- Ta2NbVO10 (Pm): HSE06 hybrid DFT (remark: doubtful: it includes the strain energy of another functional's geometry) mixing enthalpy with respect to P2/m TaNbO₅ and P2/m TaVO₅ 0.964 meV atom⁻¹
- ordered In₀.₅Ga₀.₅S₀.₂₅Se₀.₇₅ (P3m1), point defect v_{Se}[0] (site 2 of 3), pure-element reservoirs, 32-atom supercell: PET-OMat-S (machine-learned potential) (remark: doubtful: it includes the strain energy of another functional's geometry) defect formation energy 2.73 eV
- NiSi₂ (Fm-3m): DFT (PBEsol) volume per atom 13.1 Å³ per atom; vs observed: volume = 13.17 Å³/atom (diffraction)
- RuIr₂Si₆ (I4/mmm), (100)-oriented surface, 7.9 Å thin film: DFT (PBEsol) workfunction 4.93 eV
- Si₃GeSn₂ (Imm2), (100)-oriented surface, hydrogen-terminated film, 4.1 Å thick: HSE06 hybrid DFT EA 3.10 eV
- ordered AlAs₀.₅Sb₀.₅ (P3m1): DFT (PBE) lattice parameter a 4.216 angstrom, lattice parameter c 6.949 angstrom, ρ_calc 3.891 g/cm³, mean nearest-neighbour distance 2.544 angstrom, shortest interatomic distance 2.497 angstrom
- RbCd₄As₃ (C2/m): SCAN (remark: doubtful) average DOS within approximately ±0.4 eV of the Fermi level 0.053 states/eV per atom
- Pb₄SnSeTe₂S₂ (Imm2): DFT (PBEsol) calculated band gap 0.00 eV
- PbGeO3 (C2/m), (001) surface, 20.1 Å film: DFT-LDA (remark: doubtful: it includes the strain energy of another functional's geometry) surface energy γ 0.51 J/m2
- LiPdGa₂ (Fm-3m): DFT (PBEsol) lattice parameter a 6.083 angstrom; vs observed: a = 6.055 Å (diffraction)
- ordered Cs₀.₅Rb₀.₅I (R-3m): DFT (PBE) bulk modulus B0 9 GPa
- HfZrTiN₃ (Imm2), (010)-oriented surface, 6.7 Å thin film: DFT (PBEsol) average DOS within approximately ±0.2 eV of the Fermi level 0.344 states/eV per atom
- Suzuki-type Li₆VCl₈, point defect Va_{Cl}[0] (6-fold site), calculated in a cell of 30 atoms: r2SCAN meta-GGA mean outward NN displacement Δr around the defect -0.005 angstrom, largest displacement of a host atom 0.032 angstrom
- ZrGeTe (P4/nmm), (100)-oriented surface, 3.9 Å thin film: DFT-LDA workfunction 4.68 eV
- ordered In₀.₅Ga₁.₅O₃ (R3): HSE06 hybrid DFT calculated band gap 3.56 eV; vs observed: In0.5Ga1.5O3 (alloy, monoclinic beta-Ga2O3 type (dominant), C2/m): band gap = 4.55 eV (film)
- LaTaO₄ (C2/c): DFT (PBEsol) lattice parameter a 7.177 angstrom, unit cell dimension b 11.38 angstrom, lattice parameter c 5.120 angstrom, ρ_calc 7.853 g/cm³, mean nearest-neighbour distance 1.985 angstrom, lattice angle β of the conventional cell 129.0 degrees
- ZrTaNb2N4 (P3m1): DFT (PBEsol) volume per atom 10.7 Å³ per atom
- GaAl₂N₃ (Cmc2₁): mBJ calculated band gap 4.32 eV; vs observed: GaAl2N3 (alloy, P63mc): band gap = 4.87 eV (film, optical transmittance and reflectance)
- 1T-HfSe2 (P-3m1), As substituting for Se, 1 in 18: MACE-MPA-0+D3(BJ) (machine-learned potential) substitutional energy 1.95 eV
- Ba₃Ti₂SnO₉ (Cmm2), point defect N_{O} (next to 2 Sn), 5.56% N substitution: r2SCAN meta-GGA lattice parameter a 5.705 angstrom, unit cell dimension b 17.12 angstrom, lattice parameter c 4.145 angstrom, average nearest-neighbor distance at the 2-coordinate dopant site 2.096 angstrom, ΔV_atom/V_atom 0.879 %
- PtPdGe2 (Pmn21): DFT (PBEsol) average DOS within approximately ±0.4 eV of the Fermi level 0.288 states/eV per atom
- SrZn₂Sb₂ (P-3m1), (10-11)-oriented surface, 10.4 Å thin film: DFT (PBEsol) EA 3.90 eV
- In₃Al₃SbP₂As₃ (P31m): DFT (PBE) bulk modulus B0 58 GPa
- rocksalt ZrC, (001)-oriented surface, 7.0 Å thin film: DFT (PBE) calculated band gap 0.00 eV